Formula  Symmetry  Case  Functional  Remark  Result  expt.
Hf4ZnInN2  P-6m2  neutral Hf vacancy (site 2 of 2), 32-atom cell, from the pure elements  MACE-MPA-0 (machine-learned potential)  -  energy of formation 2.63 eV  -
ReWS4  P-1  nanosheet, layer count 2  DFT (r2SCAN)  -  E_vac − E_VBM 5.90 eV  -
AgSrBa2  Pnma  (0 1 0) slab, 16.6 Å thin film  MS-PBEl  doubtful: it includes the strain energy of another functional's geometry  E_surf 0.34 J/m^2  -
GaInAsSb  Pmn21  Al-on-Ga substitution, sublattice concentration 1/8  hybrid DFT (HSE06)  -  substitution energy -0.29 eV  -
GaInZn2Ag2S6  P1  -  hybrid DFT (HSE06)  -  median optical transition energy 6.968 eV  -
Al2ScSi  I-4m2  (1 0 0) slab, 3.9 Å thin film  r2SCAN+D3(BJ)  -  mean density of states in a window of roughly ±0.2 eV centred on EF 0.667 states/eV per atom  -
Cd2Hg3Zn2Te7  Cm  -  HISS  -  calculated gap between the highest occupied and lowest unoccupied levels 0.856 eV  -
ordered AlP0.5Sb0.5  I-42d  (1 1 0) slab, 10.3 Å thin film  r2SCAN+D3(BJ)  -  E_surf 0.94 J/m^2  -
Nb4BC7  P-6m2  -  hybrid DFT (HSE06)  -  mean atomic volume 8.9 Å³ per atom  -
AgRhF6  R-3  Cu-on-Ag substitution, sublattice concentration 1/4  DFT (r2SCAN)  -  substitution energy -1.26 eV  -
Au6Si  P4/mmm  neutral vacant Si site, periodic cell with 28 atoms  TM  -  mean density of states in a window of roughly ±0.4 eV centred on EF 0.305 states/eV per atom  -
rhombohedral BaTiO3  R3m  Gd substituting for Ti, 1 in 7  PBEsol+SOC  -  total magnetic moment per cell 5.959 μ_B; largest local magnetic moment (spin contribution) 6.673 μ_B; maximum absolute local orbital moment 0.013 μ_B  -
Zr2HfNaO6  Cm  -  vdW-DF  doubtful: it includes the strain energy of another functional's geometry  ΔHf -3.24 eV per atom  -
L12 MnPt3  Pm-3m  Zn substituting for Pt, 1 in 24  DFT (r2SCAN)  doubtful  total magnetic moment per cell 35.34 μ_B  -
FeSi2  Cmce  S-on-Si substitution (site 2 of 2), sublattice concentration 1/16  DFT (r2SCAN)  doubtful: it includes the strain energy of another functional's geometry  substitution energy 1.85 eV  -
Si-III  -  As substitutional, sublattice concentration 1/64  PET-OMat-S (machine-learned potential)  -  substitution energy 0.16 eV  -
Zr2YN3  I4/mmm  P-on-N substitution (next to 1 Y and 5 Zr), sublattice concentration 1/15  r2SCAN+rVV10  -  substitution energy 2.54 eV  -
NiFe5Hf6  Immm  (0 0 1) slab, 6.6 Å thin film  HISS  -  calculated band-gap energy 0.00 eV  -
ordered In0.75Ga0.25P  R3m  -  SG4  -  calculated widest DOS gap near the Fermi level EF 0.478 eV; calculated gap between the highest occupied and lowest unoccupied levels 0.478 eV  In0.75Ga0.25P (P63mc): band gap 1.6 eV (nanostructure, 10 K, photoluminescence assigned to band-to-band emission)
RuAsTe  P21/c  (001) surface, 5.9 Å film  rSCAN  doubtful  work function 4.97 eV  -
Sn6Cu4AuCo  C2/m  (1 0 0) slab, 12.5 Å thin film  DFT-PBEsol  -  work function 4.54 eV  -
ordered Sc0.5Al0.5N  P2/m  neutral vacant Sc site (site 2 of 3), periodic cell with 32 atoms  r2SCAN+rVV10  doubtful: the moment doesn't fit the electron count, so bands are partly filled on this k-mesh  total magnetic moment per cell 2.446 μ_B; largest local magnetic moment (spin contribution) 0.542 μ_B  -
TaNb7N4  P3m1  neutral Nb-on-Ta antisite, 48-atom cell  DFT (r2SCAN)  -  mean density of states in a window of roughly ±0.4 eV centred on EF 0.422 states/eV per atom  -
ScGeTe4  Cmc21  nanosheet, layer count 2  SOGGA  -  calculated band-gap energy 0.00 eV  -
ordered InAs0.875Sb0.125  R3  -  optB88-vdW  -  calculated gap between the highest occupied and lowest unoccupied levels 0.025 eV  -
Nb2O5  C2/m  Pt substituting for Nb, 1 in 8  hybrid DFT (HSE06)  -  lattice parameter along the a axis 8.286 angstrom; b-axis length 6.726 angstrom; c-axis lattice parameter 5.505 angstrom; avg. dopant–NN distance (5 neighbors) 1.911 angstrom; relative variation of the volume per atom -3.529 %  -
ScHfPt4Al2  P-6m2  Nb substituting for Hf, 1 in 4  DFT (r2SCAN)  doubtful  substitution energy 1.45 eV  -
Ti2TaNbC3  R3m  (11-20) surface, 4.6 Å film  DFT (r2SCAN)  -  nearest-neighbor distance averaged over all atoms 2.053 angstrom; geometric slab thickness excluding atomic radii 3.160 angstrom; min. internuclear distance 1.965 angstrom  -
InTaO4  Cmmm  (100) surface, 10.1 Å film  hybrid DFT (HSE06)  -  nearest-neighbor distance averaged over all atoms 1.951 angstrom; geometric slab thickness excluding atomic radii 9.597 angstrom; min. internuclear distance 1.832 angstrom  -
GaCuAuSc  F-43m  -  DFT (r2SCAN)  -  mean density of states in a window of roughly ±0.4 eV centred on EF 0.336 states/eV per atom  -
Co2NiCu  I-4m2  (100) surface, 5.3 Å film  DFT (r2SCAN)  -  work function 4.65 eV  -
Cu2Ni3Co  P-3m1  -  DFT-PBEsol  -  mean atomic volume 10.7 Å³ per atom  -